Simulation summary

| compound | symmetry | case | method | result | measured |
|---|---|---|---|---|---|
| FeSbI | Pmn21 | - | GGA-PBE | conduction-band effective mass 1.44 m_e | - |
| Ca4Ni9O17 | C2 | - | PBE+U | cell parameter a 10.51 Å; cell parameter along the b axis 6.025 Å; c-axis length 10.93 Å; conventional-cell β 99.50 deg | - |
| Ga₂AlAs₃ | I-4m2, tetragonal | - | DFT-LDA | elastic Debye temperature θD 351.2 K | - |
| Hf₂Ge | I4/mcm, tetragonal | +3% biaxial strain in the (100) plane | GGA-PBEsol | DOS near EF (about ±0.2 eV) 0.463 states/eV per atom; strain energy 28.84 meV atom⁻¹; mean in-plane normal stress in the tension-positive convention 7.733 GPa | - |
| Fe₃Ag | Pm-3m, cubic | - | GGA-PBEsol | calculated band gap 0.00 eV | - |
| rock-salt TiN | Fm-3m | - | GGA-PBEsol | cell volume per atom 9.3 Å^3/atom | volume = 9.51 Å³/atom (diffraction) |
| BeHgZn2Te4 | C2 | - | GLLB-SC | orientationally averaged effective hole mass (harmonic average) 0.214 m_e | - |
| VIr₃ | I4/mmm, tetragonal | - | GGA-PBE | DOS near EF (about ±0.2 eV) 0.735 states/eV per atom; average Fermi velocity 4.228 10⁵ m/s | - |